Simulation summary

## NbTiS2Se2 (space group No. 160), at p = 3 GPa
DFT-HSE06 results
density of states within about 0.2 eV of the Fermi level: 0.340 states/eV per atom

## alpha-V2O5 (space group No. 59)
PET-OMAD-S+D3(BJ) (machine-learned potential) results
remark: doubtful: it relaxed to a cell whose proportions differ from the given one's by over 8%
volume: 12.1 Å³ per atom
experimental value: volume = 12.65 Å³/atom (diffraction)

## LaFeSi3 (space group I4mm), -4.5% uniaxial strain along [110]
MACE-MPA-0 (machine-learned potential) results
energy relative to the unstrained cell: 17.98 meV/atom
uniaxial stress, positive in tension: -7.755 GPa

## U2NBiSe2 (space group No. 115)
DFT-PBEsol results
energy of formation: -0.28 eV per atom

## NiTeO (space group No. 129)
OFR2 results
calculated band gap: 0.00 eV

## W3Sn (space group Pm-3n)
OFR2 results
energy of formation: 0.36 eV per atom

## Pt5Cu2Al7 (space group No. 65)
SOGGA results
volume: 13.8 Å³ per atom

## CoPSe (space group No. 14), +1.2% biaxial strain parallel to (100)
DFT-PBEsol results
energy relative to the unstrained cell: 4.728 meV/atom
mean in-plane stress, positive in tension: 4.366 GPa

## Hg3SnSe2Te2 (space group No. 123), at the lattice parameters of Pb3SnSe2Te2
mBEEF results
density of states within about 0.2 eV of the Fermi level: 0.491 states/eV per atom

## Ag2SnGeSi2P6 (space group P1), P1 order with 43% unlike pairs
DFT-HSE06 results
remark: doubtful: it includes the strain energy of another functional's geometry
energy relative to the P1 order with 71% unlike pairs: -3.369 meV/atom

## NaIBr2 (space group No. 166)
DFT-PBEsol results
elastic constant C44: -0.24 GPa

## Fe4IrRhSi2 (space group No. 115)
vdW-DF2 results
net moment: 1.21 μB per atom